First-principles data

With r²SCAN, we obtain for CaCdAl8O14 in C2 (+1.5% uniaxial strain along [010]) a cell volume per atom of 12 Å3/atom.

With AM05, we obtain for D022 Ni3V a cell volume per atom of 11 Å3/atom. Measurements on Ni3V (I4/mmm) find a volume of 11.14 Å³/atom (diffraction).

Calculations on cubic Ca3NF3 in Pm-3m with HSE12 yield a calculated energy gap of 3.7 eV.

Calculations on monoclinic Zn3PbHgS3Te2 in Cm (at the lattice parameters of CdHgZn3S3Te2) with MACE-MPA-0+D3(BJ) (machine-learned potential) (remark: without LO-TO splitting) yield a highest Γ-point phonon frequency of 330 1/cm.